K₃Ag₃As₂ (potassium silver arsenide) [R3̄m] / GGA-PBEsol / volume 26.8 Å³ per atom [observed: volume 27.64 Å³/atom (diffraction)]